Calculated properties

| Crystal | Symmetry | Case | Theory | Result | measured |
|---|---|---|---|---|---|
| tetragonal CoNiGe₂ | P4/mmm, no. 123 | - | GGA-PBEsol | ΔE_f -0.1 eV atom⁻¹ | - |
| full-Heusler TiNi₂Sn | - | at 2 GPa | LDA (VWN)+SOC | mean density of states in a window of roughly ±0.2 eV centred on E_F 0.645 states/eV per atom; average Fermi velocity 3.131 10⁵ m/s | - |
| trigonal SrGaSiH | P3m1, no. 156 | +1% biaxial strain in the (0001) plane | PET-MAD-S 1.6 (machine-learned potential) | energy relative to the unstrained structure 1.656 meV atom⁻¹; average in-plane normal stress (+ tensile, − compressive) 1.390 GPa | - |
| auricupride (AuCu₃) | - | at 4 GPa | GGA-PBEsol | mean density of states in a window of roughly ±0.2 eV centred on E_F 0.275 states/eV per atom; isotropic shear modulus μ (Hill approximation) 62.24 GPa; Hill Young's modulus E_H 168.7 GPa; elastic tensor component C11 242.5 GPa; elastic tensor component C12 170.8 GPa; elastic tensor component C44 90.05 GPa | AuCu3 (L1_2, Pm-3m) at ambient pressure: C11 187 GPa (single crystal, 298 K), C12 135 GPa (single crystal, 298 K); AuCu3 (Pm-3m) at ambient pressure: C44 66.3 GPa (single crystal); AuCu3 (fcc, Fm-3m) at ambient pressure: Young's modulus 114.74 GPa (polycrystal) |
| phi-AgIn2 | I4/mcm | at 2 GPa | GGA-PBE | mean density of states in a window of roughly ±0.2 eV centred on E_F 0.402 states/eV per atom | - |
| Ba3SrN2Br2 | Pm | - | GGA-PBEsol | average bond length from Sr to its 3 closest atoms 2.681 Å; average bond length from Ba to its 3 closest atoms 2.745 Å | - |
| TaW2Cu | F-43m | - | PET-OMAD-S (machine-learned potential) | ΔE_f 0.2 eV atom⁻¹ | - |
| rhombohedral Li₅Sn₂ | R-3m, no. 166 | - | PET-OMat-S (machine-learned potential) | atomic volume 18 A^3/atom | volume 18.37 Å³/atom (diffraction) |